Simulation summary

According to r2SCAN, Sc6WO12 (R-3) (+2% uniaxial strain along [1-100]) has a volume per atom of 12 Å³ per atom. Experimentally, unstrained Sc6WO12 (R-3) has a volume of 11.66 Å³/atom (diffraction).
According to r2SCAN, CdMg3Se2Te2 (R3m) (at 2 GPa) has a volume per atom of 29 Å³ per atom.